Calculated properties

## Sc₃VRu₄ (R3̄m)
PET-OMat-S (machine-learned potential) results
bulk modulus K: 159 GPa

## Mg₂SnSiN₄ (Ama2)
PET-OMat-S (machine-learned potential) results
Hill shear modulus: 75.80 GPa
modulus of elasticity (Hill average): 191.8 GPa
ω_max(Γ) of the simulation cell: 873.2 cm^-1
relative energy E_rel (reference: I4̄2m ordering): 33.39 meV per atom
isotropic Poisson ratio (VRH): 0.265
polycrystalline P-wave velocity: 7.550 km/s

## Si₅C₂Sn₃ (Cm)
SevenNet-0 (machine-learned potential) results
bulk modulus K: 68 GPa

## Ti2SiGeO8 (Pmma)
SevenNet-0 (machine-learned potential) results
Hill shear modulus: 119.6 GPa
modulus of elasticity (Hill average): 302.2 GPa
isotropic Poisson ratio (VRH): 0.263
polycrystalline P-wave velocity: 9.001 km/s
aggregate shear-wave velocity VS: 5.102 km/s
Debye characteristic temperature from elastic data: 790.0 K

## Cu₆InSn (P6̄m2)
SevenNet-l3i5 (machine-learned potential) results
lowest zone-center optical phonon frequency (negative if imaginary): 66.19 cm^-1

## Ti₃Sn (Cmcm), external pressure of 4 GPa
DFT-PBEsol results
average DOS within approximately ±0.2 eV of the Fermi level: 0.913 states/eV per atom

## CdHgZn2S4 (C2)
HSEsol results
calculated electronic band gap: 1.9 eV

## WRu₆ (Immm)
mBEEF results
average DOS within approximately ±0.2 eV of the Fermi level: 0.953 states/eV per atom

## TiTa₂W₈ (C2/m)
EAM (force field) results
volume: 16 Å³ per atom

## BaIrGe (P4/nmm)
HSEsol results
average DOS within approximately ±0.2 eV of the Fermi level: 0.553 states/eV per atom

## SnGeSi₄C₄ (Cm)
DFT-r2SCAN results
d_min(Si–first shell): 1.860 Å
longest Si–neighbour distance in the first coordination sphere: 1.953 Å

## C40 chromium disilicide, +0.75% (0001) biaxial strain
DFT-HSE06 results
strain along the (0001) plane normal: -0.357 %

## In₅As₃S₃ (Pmm2)
DFT-HSE06 results
volume: 29 Å³ per atom

## Ti3Fe (P63/mmc)
DFT-HSE06 results
volume: 15 Å³ per atom

## C₁₀H₆Cl₂N₂O₄ (P1̄)
r2SCAN+D3(BJ) results
formation enthalpy: -0.3 eV per atom

## CsRbZnH4 (Cmcm)
DFT-r2SCAN results
volume: 17 Å³ per atom

## Ga7AlTeSe7 (P3m1), at 1 GPa
HSE06+D3 results
volume: 25 Å³ per atom

## ZrVS₂Se₂ (P6̄m2), at the lattice parameters of MoVS₂Se₂
PBEsol+DMFT results
max. long-lived d moment (PM state): 0.534 μ_B
largest instantaneous d-electron local moment: 1.835 μ_B
quasiparticle mass enhancement factor m*/mb: 1.343

## Ca₂Si₃O₈ (C2/m), (001) in-plane biaxial strain of +1%, no out-of-plane cell relaxation
DFT-r2SCAN results
strong-absorption onset (α = 10 μm⁻¹): 6.691 eV
reflectivity at 589 nm: 7.709 %
refractive index n (λ = 589 nm): 1.769
optical extinction coefficient at a wavelength of 589 nm: 0.000
refractive index n (λ = 193 nm): 2.058
optical extinction coefficient at a wavelength of 193 nm: 0.112

## CuIn₃ (Pm3̄m)
DFT-PBEsol results
formation enthalpy: 0.2 eV per atom

## K3BSb2 (C2/c)
DFT-HSE06 results
calculated electronic band gap: 1.6 eV

## Co₂B (dicobalt boride) (I4/mcm), in the ferromagnetic phase
AM05 results
remark: doubtful: it includes the strain energy of another functional's geometry
formation enthalpy: -0.3 eV per atom

## Co₂Pt₃ (C2/m)
MACE-MPA-0 (machine-learned potential) results
volume: 14 Å³ per atom

## Cd5HgS3Te3 (Cm), +1.6% biaxial strain in the (001) plane, other dimensions held
DFT-r2SCAN results
effective mass of electrons: 0.09 m0

## CsPdAu3C6N6 (P312)
vdW-DF2 results
remark: doubtful: it includes the strain energy of another functional's geometry
formation enthalpy: 0.1 eV per atom

## CuNbO3 (P21/c), +1% biaxial strain in the (001) plane
DFT-r2SCAN results
strong-absorption onset (α = 10 μm⁻¹): 1.543 eV
reflectivity at 589 nm: 34.13 %
refractive index n (λ = 589 nm): 3.084
optical extinction coefficient at a wavelength of 589 nm: 1.432
refractive index n (λ = 193 nm): 1.994
optical extinction coefficient at a wavelength of 193 nm: 1.458

## PbHfO3 (P4mm)
mBJ results
calculated electronic band gap: 3.3 eV
expt.: PbHfO3 (perovskite, Pbam): band gap 3.4 eV (optical measurement)

## Fe₇Ru₃PdNi₃ (P4mm)
PET-OMat-S (machine-learned potential) results
bulk modulus K: 142 GPa

## Cd4GeTe5 (R-3m)
DFT-r2SCAN results
average DOS within approximately ±0.2 eV of the Fermi level: 0.215 states/eV per atom

## BaLaC (P4/nmm), on the lattice of BaLaO
DFT-r2SCAN results
mean NN distance: 3.024 Å
average distance from the C site to its 4 nearest neighbors: 2.436 Å

## Ti₅Al₃ (I4/mcm)
DFT-r2SCAN results
volume: 17 Å³ per atom

## trirutile magnesium tantalate, uniaxial strain ε = -1.5% along [110]
PET-OMat-S (machine-learned potential) results
total energy per atom referenced to zero strain: 2.860 meV per atom
uniaxial stress (+ tensile, − compressive): -5.265 GPa